Computed values

Compound, Symmetry, Case, observed, Method, Result
lithium tungstate-IV, -, temperature: 300, -, Boltzmann equation in r²SCAN, average lattice thermal conductivity at room temperature (r2SCAN) 3.2 W m-1 K-1; smallest principal value of the lattice thermal conductivity tensor at room temperature from the Boltzmann transport equation with r²SCAN 2.29 W m-1 K-1; highest-to-lowest directional ratio of lattice thermal conductivity κ_l at room temperature obtained by solving the BTE with r2SCAN force constants 1.74; average relative linewidth ⟨Γ/ω⟩ at room temperature from the r2SCAN phonon Boltzmann equation 4.3 %; wave-like tunneling fraction of the lattice thermal conductivity at room temperature from the Boltzmann transport equation with r2SCAN 15 %
LaBN2, #166, temperature: 300, -, Boltzmann equation in r²SCAN, average lattice thermal conductivity at room temperature (r2SCAN) 16.6 W m-1 K-1; smallest principal value of the lattice thermal conductivity tensor at room temperature from the Boltzmann transport equation with r²SCAN 15.45 W m-1 K-1; highest-to-lowest directional ratio of lattice thermal conductivity κ_l at room temperature obtained by solving the BTE with r2SCAN force constants 1.23; average relative linewidth ⟨Γ/ω⟩ at room temperature from the r2SCAN phonon Boltzmann equation 1.4 %; wave-like tunneling fraction of the lattice thermal conductivity at room temperature from the Boltzmann transport equation with r2SCAN 1 %
TiPN3, #9, temperature: 300, -, Boltzmann equation in r²SCAN, average lattice thermal conductivity at room temperature (r2SCAN) 39.5 W m-1 K-1; smallest principal value of the lattice thermal conductivity tensor at room temperature from the Boltzmann transport equation with r²SCAN 31.92 W m-1 K-1; highest-to-lowest directional ratio of lattice thermal conductivity κ_l at room temperature obtained by solving the BTE with r2SCAN force constants 1.65; average relative linewidth ⟨Γ/ω⟩ at room temperature from the r2SCAN phonon Boltzmann equation 0.7 %; wave-like tunneling fraction of the lattice thermal conductivity at room temperature from the Boltzmann transport equation with r2SCAN 0.0 %
half-Heusler TiIrAs, F-43m, temperature: 300, -, Boltzmann equation in r²SCAN, average lattice thermal conductivity at room temperature (r2SCAN) 25.1 W m-1 K-1
thorium titanate, #15, -, -, Boltzmann equation in r²SCAN, average lattice thermal conductivity at room temperature (r2SCAN) 4.2 W m-1 K-1
wurtzite-derived WZn3N4, -, temperature: 300, -, Boltzmann equation in r²SCAN, average lattice thermal conductivity at room temperature (r2SCAN) 37.1 W m-1 K-1; smallest principal value of the lattice thermal conductivity tensor at room temperature from the Boltzmann transport equation with r²SCAN 33.36 W m-1 K-1; highest-to-lowest directional ratio of lattice thermal conductivity κ_l at room temperature obtained by solving the BTE with r2SCAN force constants 1.21; average relative linewidth ⟨Γ/ω⟩ at room temperature from the r2SCAN phonon Boltzmann equation 0.6 %; wave-like tunneling fraction of the lattice thermal conductivity at room temperature from the Boltzmann transport equation with r2SCAN 0.0 %
SnTiO4, #35, temperature: 300, -, Boltzmann equation in r²SCAN, average lattice thermal conductivity at room temperature (r2SCAN) 13.6 W m-1 K-1
Y2O3, Pbcn, temperature: 300, "Y2O3 (Ia-3): thermal conductivity = 13 W/(m K) (ceramic, 298 K, laser flash)", Boltzmann equation in r²SCAN, average lattice thermal conductivity at room temperature (r2SCAN) 8.56 W m-1 K-1; smallest principal value of the lattice thermal conductivity tensor at room temperature from the Boltzmann transport equation with r²SCAN 8.10 W m-1 K-1; highest-to-lowest directional ratio of lattice thermal conductivity κ_l at room temperature obtained by solving the BTE with r2SCAN force constants 1.13; wave-like tunneling fraction of the lattice thermal conductivity at room temperature from the Boltzmann transport equation with r2SCAN 6 %
TiLi5N3, #44, temperature: 300, -, Boltzmann equation in r²SCAN, average lattice thermal conductivity at room temperature (r2SCAN) 8.3 W m-1 K-1; smallest principal value of the lattice thermal conductivity tensor at room temperature from the Boltzmann transport equation with r²SCAN 6.98 W m-1 K-1; highest-to-lowest directional ratio of lattice thermal conductivity κ_l at room temperature obtained by solving the BTE with r2SCAN force constants 1.33; average relative linewidth ⟨Γ/ω⟩ at room temperature from the r2SCAN phonon Boltzmann equation 3.2 %; wave-like tunneling fraction of the lattice thermal conductivity at room temperature from the Boltzmann transport equation with r2SCAN 9 %
PdSrF4, #140, -, -, Boltzmann equation in r²SCAN, average lattice thermal conductivity at room temperature (r2SCAN) 5.36 W m-1 K-1
alpha-bismuth tantalate, -, temperature: 300, -, Boltzmann equation in r²SCAN, average lattice thermal conductivity at room temperature (r2SCAN) 3.29 W m-1 K-1; smallest principal value of the lattice thermal conductivity tensor at room temperature from the Boltzmann transport equation with r²SCAN 2.91 W m-1 K-1; highest-to-lowest directional ratio of lattice thermal conductivity κ_l at room temperature obtained by solving the BTE with r2SCAN force constants 1.35; mode-averaged phonon linewidth normalized by frequency at room temperature with the r2SCAN meta-GGA 2.8 %; wave-like tunneling fraction of the lattice thermal conductivity at room temperature from the Boltzmann transport equation with r2SCAN 18 %
PbB2O3F2, #157, -, -, Boltzmann equation in r²SCAN, average lattice thermal conductivity at room temperature (r2SCAN) 8.14 W m-1 K-1
orthorhombic barium orthosilicate, -, temperature: 300, -, Boltzmann equation in r²SCAN, average lattice thermal conductivity at room temperature (r2SCAN) 1.14 W m-1 K-1; smallest principal value of the lattice thermal conductivity tensor at room temperature from the Boltzmann transport equation with r²SCAN 1.02 W m-1 K-1; highest-to-lowest directional ratio of lattice thermal conductivity κ_l at room temperature obtained by solving the BTE with r2SCAN force constants 1.22; average relative linewidth ⟨Γ/ω⟩ at room temperature from the r2SCAN phonon Boltzmann equation 4.9 %; wave-like tunneling fraction of the lattice thermal conductivity at room temperature from the Boltzmann transport equation with r2SCAN 28 %
platinum diselenide, #227, temperature: 300, "PtSe2 (P-3m1): thermal conductivity = 4.6 W/(m K) (give or take 0.7, along c, at room temperature, by frequency-domain thermoreflectance, on a bulk crystal)", Boltzmann equation in r²SCAN, average lattice thermal conductivity at room temperature (r2SCAN) 24.9 W m-1 K-1
SnMgAc2O6, #14, temperature: 300, -, Boltzmann equation in r²SCAN, average lattice thermal conductivity at room temperature (r2SCAN) 3.58 W m-1 K-1
CaLiCl3, #15, temperature: 300, -, Boltzmann equation in r²SCAN, average lattice thermal conductivity at room temperature (r2SCAN) 1.35 W m-1 K-1
wolframite-type scandium tantalate, #13, temperature: 300, -, Boltzmann equation in r²SCAN, average lattice thermal conductivity at room temperature (r2SCAN) 9.6 W m-1 K-1; smallest principal value of the lattice thermal conductivity tensor at room temperature from the Boltzmann transport equation with r²SCAN 7.05 W m-1 K-1; highest-to-lowest directional ratio of lattice thermal conductivity κ_l at room temperature obtained by solving the BTE with r2SCAN force constants 1.71; average relative linewidth ⟨Γ/ω⟩ at room temperature from the r2SCAN phonon Boltzmann equation 1.6 %; wave-like tunneling fraction of the lattice thermal conductivity at room temperature from the Boltzmann transport equation with r2SCAN 4 %
WTeO6, #148, temperature: 300, -, Boltzmann equation in r²SCAN, average lattice thermal conductivity at room temperature (r2SCAN) 27.7 W m-1 K-1; smallest principal value of the lattice thermal conductivity tensor at room temperature from the Boltzmann transport equation with r²SCAN 24.55 W m-1 K-1; highest-to-lowest directional ratio of lattice thermal conductivity κ_l at room temperature obtained by solving the BTE with r2SCAN force constants 1.39; average relative linewidth ⟨Γ/ω⟩ at room temperature from the r2SCAN phonon Boltzmann equation 1.2 %; wave-like tunneling fraction of the lattice thermal conductivity at room temperature from the Boltzmann transport equation with r2SCAN 1 %
K2ZnO2, Ibam, temperature: 300, -, Boltzmann equation in r²SCAN, average lattice thermal conductivity at room temperature (r2SCAN) 1.57 W m-1 K-1
LuSF, #62, temperature: 300, -, Boltzmann equation in r²SCAN, average lattice thermal conductivity at room temperature (r2SCAN) 4.16 W m-1 K-1; smallest principal value of the lattice thermal conductivity tensor at room temperature from the Boltzmann transport equation with r²SCAN 2.96 W m-1 K-1; highest-to-lowest directional ratio of lattice thermal conductivity κ_l at room temperature obtained by solving the BTE with r2SCAN force constants 1.74; wave-like tunneling fraction of the lattice thermal conductivity at room temperature from the Boltzmann transport equation with r2SCAN 5 %
NiThGe, #216, temperature: 300, -, Boltzmann equation in r²SCAN, average lattice thermal conductivity at room temperature (r2SCAN) 2.66 W m-1 K-1
Cr3MgNa4O12, #82, temperature: 300, -, Boltzmann equation in r²SCAN, average lattice thermal conductivity at room temperature (r2SCAN) 0.89 W m-1 K-1; smallest principal value of the lattice thermal conductivity tensor at room temperature from the Boltzmann transport equation with r²SCAN 0.64 W m-1 K-1; highest-to-lowest directional ratio of lattice thermal conductivity κ_l at room temperature obtained by solving the BTE with r2SCAN force constants 1.57; average relative linewidth ⟨Γ/ω⟩ at room temperature from the r2SCAN phonon Boltzmann equation 7.6 %; wave-like tunneling fraction of the lattice thermal conductivity at room temperature from the Boltzmann transport equation with r2SCAN 69 %
InZnNaTe3, #9, temperature: 300, -, Boltzmann equation in r²SCAN, average lattice thermal conductivity at room temperature (r2SCAN) 0.98 W m-1 K-1; smallest principal value of the lattice thermal conductivity tensor at room temperature from the Boltzmann transport equation with r²SCAN 0.94 W m-1 K-1; highest-to-lowest directional ratio of lattice thermal conductivity κ_l at room temperature obtained by solving the BTE with r2SCAN force constants 1.12; average relative linewidth ⟨Γ/ω⟩ at room temperature from the r2SCAN phonon Boltzmann equation 4.0 %; wave-like tunneling fraction of the lattice thermal conductivity at room temperature from the Boltzmann transport equation with r2SCAN 11 %
O3-NaScO2, R-3m, temperature: 300, -, Boltzmann equation in r²SCAN, average lattice thermal conductivity at room temperature (r2SCAN) 12.6 W m-1 K-1
lithium peroxide, #189, temperature: 300, -, Boltzmann equation in r²SCAN, average lattice thermal conductivity at room temperature (r2SCAN) 7.95 W m-1 K-1; smallest principal value of the lattice thermal conductivity tensor at room temperature from the Boltzmann transport equation with r²SCAN 6.75 W m-1 K-1; highest-to-lowest directional ratio of lattice thermal conductivity κ_l at room temperature obtained by solving the BTE with r2SCAN force constants 1.53; mode-averaged phonon linewidth normalized by frequency at room temperature with the r2SCAN meta-GGA 5.1 %; wave-like tunneling fraction of the lattice thermal conductivity at room temperature from the Boltzmann transport equation with r2SCAN 14 %
half-Heusler PdScSb, #216, temperature: 300, -, Boltzmann equation in r²SCAN, average lattice thermal conductivity at room temperature (r2SCAN) 13.2 W m-1 K-1
lutetium oxide, #167, temperature: 300, "Lu2O3 (bixbyite, Ia-3): thermal conductivity = 12.6 W/(m K)", Boltzmann equation in r²SCAN, average lattice thermal conductivity at room temperature (r2SCAN) 15.14 W m-1 K-1
radium fluoride, #225, -, -, Boltzmann equation in r²SCAN, average lattice thermal conductivity at room temperature (r2SCAN) 8.63 W m-1 K-1
Cd2CaP2, #164, temperature: 300, -, Boltzmann equation in r²SCAN, average lattice thermal conductivity at room temperature (r2SCAN) 3.5 W m-1 K-1; smallest principal value of the lattice thermal conductivity tensor at room temperature from the Boltzmann transport equation with r²SCAN 2.91 W m-1 K-1; highest-to-lowest directional ratio of lattice thermal conductivity κ_l at room temperature obtained by solving the BTE with r2SCAN force constants 1.30; average relative linewidth ⟨Γ/ω⟩ at room temperature from the r2SCAN phonon Boltzmann equation 2.4 %; wave-like tunneling fraction of the lattice thermal conductivity at room temperature from the Boltzmann transport equation with r2SCAN 2 %
KTaO3, Pm-3m, temperature: 300, thermal conductivity = 13.1 W/(m K) (300 K), Boltzmann equation in r²SCAN, average lattice thermal conductivity at room temperature (r2SCAN) 9.66 W m-1 K-1
lead fluoroberyllate, #88, temperature: 300, -, Boltzmann equation in r²SCAN, average lattice thermal conductivity at room temperature (r2SCAN) 1.34 W m-1 K-1; smallest principal value of the lattice thermal conductivity tensor at room temperature from the Boltzmann transport equation with r²SCAN 1.08 W m-1 K-1; highest-to-lowest directional ratio of lattice thermal conductivity κ_l at room temperature obtained by solving the BTE with r2SCAN force constants 1.35; average relative linewidth ⟨Γ/ω⟩ at room temperature from the r2SCAN phonon Boltzmann equation 6.5 %; wave-like tunneling fraction of the lattice thermal conductivity at room temperature from the Boltzmann transport equation with r2SCAN 30 %
trirutile-type magnesium tantalate, -, temperature: 300, -, Boltzmann equation in r²SCAN, average lattice thermal conductivity at room temperature (r2SCAN) 6 W m-1 K-1; average relative linewidth ⟨Γ/ω⟩ at room temperature from the r2SCAN phonon Boltzmann equation 3.0 %; wave-like tunneling fraction of the lattice thermal conductivity at room temperature from the Boltzmann transport equation with r2SCAN 9 %